| crystal | space group | system | theory | average volume per atom [Å3/atom] | lab value |
|---|---|---|---|---|---|
| Cs2 Ho1 I6 Na1 | I4/m | - | r2SCAN+rVV10 | 43.8 | - |
| Mn2 Nb1 Sn1 | F-43m | - | r²SCAN | 17.4 | - |
| O4 Tl4 Zr1 | Pnnm | spin polarisation off | r2SCAN+rVV10 | 20.4 | - |
| Ca1 Hf2 O5 | Cmcm | - | PBE | 14.8 | - |
| C1 La2 Ni1 Sr6 | P-3m1 | spin polarisation off | r²SCAN | 41.0 | - |
| Br5 K1 Os1 | Cmmm | - | r²SCAN | 38.0 | - |
| Co3 Fe2 Sc1 | P4/mmm | - | r²SCAN | 12.7 | - |
| Cr1 Ir1 O4 | P-42_1m | - | r²SCAN | 10.1 | - |
| In1 Mn2 Ni4 Sn1 | P4/mmm | - | r²SCAN | 13.7 | - |
| ScPt | P63/mmc | - | PBE | 20.3 | ScPt (Pm-3m): volume 17.48 Å³/atom (diffraction) |
| RaNiO3 | P63/mmc | - | r²SCAN | 14.0 | - |
| S3 Tm2 | R-3 | - | r²SCAN | 25.1 | S3 Tm2 (R-3c): volume 24.11 Å³/atom (diffraction) |
| Co2 Fe3 Y1 | P6/mmm | - | PBE | 14.4 | - |
| MgCuGa | Pnma | - | r²SCAN | 15.8 | - |
| Br1 Cd1 H1 O1 | P6_3mc | - | r2SCAN+D4 | 16.1 | - |
| Cl6 Cu1 K2 Pd1 | P2_1/m | - | r2SCAN+rVV10 | 29.7 | - |
| CaSeO4 | I41/a | - | r²SCAN | 12.4 | - |
| Be3 F9 Mg1 Na1 | R3 | - | r²SCAN | 13.2 | - |
| Bi1 I1 O2 Zn1 | P4mm | - | PBE | 21.3 | - |
| O3 Pb1 Se1 | Pnma | - | PBE | 16.8 | O3 Pb1 Se1 (P21/m): volume 16.00 Å³/atom (diffraction) |
| Sr2Fe2O5 | Pmc21 | - | r²SCAN | 13.5 | Sr2Fe2O5 (Ima2): volume 13.57 Å³/atom (diffraction) |
| Ni3 Pd1 | R-3m | - | r²SCAN | 11.8 | - |
| Bi1 Cs2 Nb1 O6 | C2/m | - | r²SCAN | 18.8 | - |
| Hf1 Li2 S3 | P2_1/m | - | rev-vdW-DF2 | 17.6 | - |
| SnS | P4/nmm | - | rev-vdW-DF2 | 25.3 | SnS (Pnma): volume 24.19 Å³/atom (diffraction) |
| F5 Na1 Yb2 | Pbam | - | r²SCAN | 12.9 | - |
| wolframite-type FeVO4 | - | - | PBE | 10.1 | FeVO4 (Cmcm): volume 11.86 Å³/atom (diffraction) |
| Ho3 I1 O8 | R-3m | - | PBE | 13.1 | - |
| Al1 Cs1 O2 | Fd-3m | - | PBE | 17.3 | volume 16.60 Å³/atom (diffraction) |
| Se1 Sn1 | P4/nmm | - | vdW-DF-cx | 26.7 | Se1 Sn1 (Fm-3m): volume 27.27 Å³/atom (diffraction) |
| Cl5 Mn1 Tl2 | P4/mmm | - | r2SCAN+U | 29.3 | - |
| Cu2 F10 Mn3 | P1 | - | r2SCAN+U | 12.3 | - |